Calculated properties

Formula & Symmetry & System & observed & Method & Remark & WF [eV] \\
\hline
CoCrS2Br2 & Pmm2 & sheet, 2 layers & - & LDA & doubtful & 6.0 \\
orthorhombic TaNbAsP (010) & Imm2 & 6.8 Å film & - & optB88-vdW & - & 4.6 \\
C49 TiSi2 & Cmcm & (001) surface, 8.9 Å film & TiSi2 (Fddd): work function = 3.95 eV & PBE & - & 4.5 \\
cubic LiZn (001) & Fd$\bar{3}$m & 7.4 Å film & - & rSCAN & - & 3.4 \\
rhombohedral MgFeO$_2$ (11$\bar{2}$0) & R$\bar{3}$m & 5.9 Å film & - & PBEsol & - & 3.3 \\
monoclinic TiMo$_3$Te$_8$ & Pm & isolated sheet, 2 layers & - & PBE+D3(BJ) & doubtful & 4.9 \\
fcc La (001) & - & 10.3 Å film & La (phase not stated): work function = 3.3 eV (thermionic) & r²SCAN & - & 2.7 \\
2H graphite (C) & - & isolated sheet, 1 layer & C (graphene, P63/mmc): work function = 4.39 eV (monolayer, threshold X-PEEM) & LDA & doubtful & 4.5 \\